Calculations on hexagonal HfFe₆Ge₆ (P6/mmm, #191) ((101̄0) biaxial strain, ε = -1.6%) with DFT-PBEsol yield an electronic DOS in a window of about ±0.4 eV centered on the Fermi energy of 0.956 states/eV per atom, a degree of spin polarisation around EF of -42.03 %, a highest spin magnetic moment among all atomic sites of 1.309 Bohr magnetons and a mean in-plane normal stress in the tension-positive convention of -5.742 GPa. In the lab, unstrained HfFe6Ge6 (P6/mmm) shows an ordered moment of 1.9 μB (for Fe, powder neutron diffraction at low temperature).

With EAM (force field), we obtain for orthorhombic Ta₃Mo₅ (Imm2, #44) (under 8 GPa pressure) a cell volume per atom of 15.9 Å3/atom.

With HSE06+D3(BJ), we obtain for H2HgF4 (C2/m) a calculated band gap of 4.65 eV.

Calculations on cubic CO (Fm3̄m, #225) with rev-vdW-DF2 yield a bulk modulus B0 of 177 GPa. Experimentally, CO (P63/mmc) has a bulk modulus of 1.338 GPa (single crystal, 67.6 K, adiabatic).

With hybrid DFT (HSE06), we obtain for monoclinic Fe₂Pt₃Pd₇ (C2/m, #12) an electronic DOS in a window of about ±0.4 eV centered on the Fermi energy of 0.502 states/eV per atom, a degree of spin polarisation around EF of -48.69 % and a highest spin magnetic moment among all atomic sites of 3.814 Bohr magnetons.

With DFT (LDA), we obtain for monoclinic Mg₂PbO₄ (C2/m, #12) (remark: doubtful) an orientationally averaged effective hole mass (harmonic average) of 2.482 m_0.

With DFT-PBEsol, we obtain for tetragonal Mn₂Fe₅Pt (P4mm, #99) a calculated band gap of 0.00 eV.

With DFT (r2SCAN), we obtain for tetragonal Ni₃HgAl₂ (P4/mmm, #123) (in the Ni₃ZnAl₂ lattice) an electronic DOS in a window of about ±0.2 eV centered on the Fermi energy of 0.409 states/eV per atom.